DFT results

We ran PBE+D3 on rock-salt europium monosulfide and found that its spin moment of europium is 6.69 Bohr magnetons.
We ran HSE06+D3 on B2 Ce1 Co3 [P6/mmm] and found that its average volume per atom is 10.8 Å³ per atom. Experiment gives B2 Ce1 Co3 (P6/mmm) a volume of 11.23 Å³/atom (diffraction).